DFT results

At the OFR2 level, Pb4Ga4GeS12 in P-42_1c shows a volume of 23.4 Å³/atom. When it is measured, the volume is 23.43 Å³/atom (293 K, diffraction).

According to PBEsol, Pd2ZrGa in Fm-3m has a lattice constant a of 6.370 Å. When it is measured, a = 6.375 Å (polycrystal, powder XRD).

At the LAK level, rutile-type RuO2 (remark: in its own antiferromagnetic order) shows a net moment of 0.00 μB/atom.

According to PBE+D3, Bi3(TeO6)(BO3) in P6_3 has an energy of formation of -1.50 eV/atom.

According to AM05, ThCr2Si2-type BaPd2As2 has a longitudinal speed of sound of 3.95 km/s, a transverse speed of sound of 2.14 km/s and a Debye temperature of 257 K. Experiment gives BaPd2As2 (ThCr2Si2-type tetragonal, I4/mmm) a Debye temperature of 144 K (single crystal, calorimetric, specific heat).

At the LAK level, LuAu2 in I4/mmm shows a lattice constant a of 3.718 Å and a lattice constant c of 9.115 Å. Measurements on LuAu2 (I4/mmm) find a = 3.623, c = 8.875 Å (MoSi2 type).

At the PBE0 level, K2AgIn3Se6 in C2/c shows a theoretical least direct gap of 2.73 eV.

According to PBE0, perovskite KCoF3 has a volume of 13.6 Å³/atom. In experiments on KCoF3 (Pm-3m), the volume is 13.49 Å³/atom (diffraction).

According to rVV10, Pd3P2S8 in P-3m1 has an energy of formation of -0.30 eV/atom.

According to r2SCAN, ZnCr2O4 in Fd-3m has a volume of 10.3 Å³/atom. When it is measured, the volume is 10.32 Å³/atom (298 K, diffraction).

At the r2SCAN+D3 level, olivine-type Tm2ZnS4 shows a volume of 22.7 Å³/atom. In the lab, it shows a volume of 23.21 Å³/atom (diffraction).

At the rev-vdW-DF2 level, PrRu4P12 in Im-3 shows an elastic constant C33 of 302 GPa, an elastic constant C44 of 103 GPa and an elastic constant C66 of 103 GPa.

At the RPBE level, fcc Ca in Fm-3m shows a longitudinal speed of sound of 4.25 km/s, a transverse speed of sound of 2.35 km/s and a Debye temperature of 213 K. In experiments on it, the longitudinal speed of sound is 4.39 km/s, the transverse speed of sound is 2210 m/s (fcc (A1), 348 K) and the Debye temperature is 230 K (fcc, low-temperature value).

At the PBE level, Ba2YGaTe5 in Cmc2_1 shows a theoretical least direct gap of 0.45 eV. In experiments on it, the band gap is 1.08 eV (powder, diffuse reflectance).

At the LDA level, zinc blende AlP shows an isotropic shear modulus of 47.2 GPa, an isotropic Young's modulus of 121 GPa, an isotropic Poisson's ratio of 0.277, an elastic constant C11 of 132 GPa, an elastic constant C12 of 68.7 GPa and an elastic constant C13 of 68.7 GPa.

According to vdW-DF3-opt2, B2 YRh has a net moment of 0.00 μB/atom.

At the RPBE level, ilmenite NiTiO3 shows an electronic permittivity of 7.78.

According to revPBE, CsCuZrS3 in Cmcm has an energy of formation of -1.23 eV/atom.

According to PBE, CaTi2O4-type MgCr2O4 has a spin moment of Cr of 2.27 μB. When MgCr2O4 (I41/amd) is measured, the ordered moment is 1.94 μB (for Cr, neutron diffraction).

At the optB86b-vdW level, rutile-type NiF2 shows a bulk modulus of 118 GPa. Measurements on it find a bulk modulus of 119 GPa.

According to optB88-vdW, SrB4O7 in Pmn2_1 has a volume of 8.5 Å³/atom. In experiments on it, the volume is 8.37 Å³/atom (diffraction).

At the rev-vdW-DF2 level, Re3B in Cmcm shows an energy of formation of -0.20 eV/atom.

According to rVV10, tetragonal FeTe in P4/nmm (remark: in its own antiferromagnetic order) has a net moment of 0.00 μB/atom.

At the revPBE level, rutile FeF2 shows a bulk modulus of 84 GPa. As measured, FeF2 (P42/mnm) has a bulk modulus of 100 GPa.